Calculated properties

| crystal | space group | case | theory | volume per atom [Å³/atom] | measured |
|---|---|---|---|---|---|
| In5PAs4 | I-4m2, no. 119 | +1.5% uniaxial deformation along [110] | DFT-LDA | 27.2 | - |
| Pb3Sn3Si2 | P3m1, no. 156 | - | DFT-LDA | 30.6 | - |
| AlGaAs2 | Pmn21, no. 31 | - | PET-OMat-S (machine-learned potential) | 23.7 | - |
| TiGe2O6 | C222, no. 21 | - | GGA-PBE | 18.1 | - |
| VRuNb2O8 | Immm | -1% biaxial strain in the (001) plane | MACE-MPA-0 (machine-learned potential) | 11.4 | - |
| NiPtCoMn | Pmmm, no. 47 | ε_biax = -2.25% in the (100) plane | MACE-MPA-0 (machine-learned potential) | 12.6 | - |
| Sn2ZnO3 | P4/nmm, no. 129 | - | DFT-LDA | 16.4 | - |
| gamma-MoC | P-6m2 | - | RPBE | 10.5 | - |
| NaLaHf2O6 | I-42m | - | SevenNet-l3i5+D3(BJ) (machine-learned potential) | 13.3 | - |
| ferroelectric orthorhombic zirconium oxide | - | ε_biax = -1.5% in the (001) plane | DFT-LDA | 10.7 | unstrained ZrO2 (Pca21): volume 11.28 Å³/atom (diffraction) |
| ZnCs4Cl6 | Im-3m, no. 229 | - | PET-MAD-S 1.6 (machine-learned potential) | 41.9 | - |
| Nb3Te4 | P63/m, no. 176 | - | SevenNet-l3i5 (machine-learned potential) | 26.5 | volume 25.69 Å³/atom (diffraction) |